How well do first-principles methods describe K2Mn3(HPO3)4 (R-3m)?

### Volume
| source | value | notes |
|---|---|---|
| r2SCAN+U | 12.07 Å³/atom | calculated |
| expt. | 12.15 Å³/atom | 293 K, diffraction |